First-principles data

Task: estimate the DFT-r2SCAN result for a sheet of aluminum chloride (AlCl₃) (remark: without LO-TO splitting).
Answer: top optical phonon 495 cm-1

Q: What does PET-OMat-S (machine-learned potential) give for ordered In$_{0.5}$Al$_{0.5}$P$_{0.5}$As$_{0.5}$ (R3m, No. 160) ((0001) biaxial strain, ε = +2%) (remark: without LO-TO splitting)?
A: The top optical phonon is 344 cm-1.

Task: estimate the DFT (LDA) result for MgO2 (Pa-3) (+1% biaxial strain in the (110) plane, other dimensions held) (remark: without LO-TO splitting).
Answer: top optical phonon 919 cm-1

Task: estimate the DFT-PBEsol result for ordered Cd$_{0.5}$Zn$_{0.5}$O (P$\bar{4}$m2, No. 115) (remark: without LO-TO splitting).
Answer: top optical phonon 495 cm-1

Task: estimate the PET-OMAD-S (machine-learned potential) result for PdPtCo$_2$O$_4$ (C2/m, No. 12) (remark: without LO-TO splitting).
Answer: top optical phonon 709 cm-1

Q: What does PBE+D3(BJ) give for CaMgAsI (Pmm2, No. 25) (+3% biaxial strain in (001), no Poisson relaxation) (remark: without LO-TO splitting)?
A: The top optical phonon is 330 cm-1.

Q: What does DFT-PBEsol give for NiAl$_7$ (I4/mmm, No. 139) (+3.6% biaxial strain in (001), no Poisson relaxation) (remark: without LO-TO splitting)?
A: The top optical phonon is 334 cm-1.

Task: estimate the PBE+D4 result for Ga2AlSbAs2 (I-4m2) (remark: without LO-TO splitting).
Answer: top optical phonon 362 cm-1

Task: estimate the DFT-PBEsol result for AgCoO$_2$ (R$\bar{3}$m, No. 166) (ε = +1.5% along [0001], all other strain components zero) (remark: without LO-TO splitting).
Answer: top optical phonon 604 cm-1

Task: estimate the PET-OMAD-S (machine-learned potential) result for NaGe$_3$ (Pm$\bar{3}$m, No. 221) (remark: without LO-TO splitting).
Answer: top optical phonon 235 cm-1

Q: What does DFT-PBE give for hexagonal Rb$_3$As (remark: without LO-TO splitting)?
A: The top optical phonon is 94 cm-1.

Q: What does Stillinger-Weber (force field) give for ordered HgS$_{0.25}$Se$_{0.25}$Te$_{0.5}$ (Pm, No. 6) (remark: without LO-TO splitting)?
A: The top optical phonon is 320 cm-1.

Q: What does DFT-PBEsol give for scheelite-type YAsO$_4$ (remark: without LO-TO splitting)?
A: The top optical phonon is 801 cm-1.
In experiments on YAsO4 (I41/amd), the highest zone-centre phonon is 896 cm⁻¹ (Raman).

Task: estimate the DFT-PBEsol result for hexagonal diamond Si (P6$_3$/mmc, No. 194) (uniaxially strained by +0.8% along [0001]) (remark: without LO-TO splitting).
Answer: top optical phonon 503 cm-1
Experiment gives unstrained Si (4-layer polytype, P63/mmc) a highest zone-centre phonon of 516 cm⁻¹ (powder, Raman at room temperature).

Task: estimate the DFT (LDA) result for SiGe (Amm2) (remark: without LO-TO splitting).
Answer: top optical phonon 480 cm-1
In the lab, Si0.5Ge0.5 (diamond-type random alloy, Fd-3m) shows a highest zone-centre phonon of 490 cm⁻¹ (film, 300 K, Raman scattering).

Task: estimate the DFT-PBEsol result for Ca$_2$PBr (P$\bar{6}$m2, No. 187) (remark: without LO-TO splitting).
Answer: top optical phonon 235 cm-1